First-principles data

* Sb4Se3S3 (Pmn21), sheet, 2 layers: r2SCAN+D3(BJ) calculated VBM–CBM gap 1.1 eV [experiment: Sb4Se3S3 (alloy, Pnma): band gap 1.33 eV (nanostructure, optical absorption)]
* PdTiMoS6 (Cm): LDA electronic DOS in a window of about ±0.2 eV centered on the Fermi energy 0.214 states/eV per atom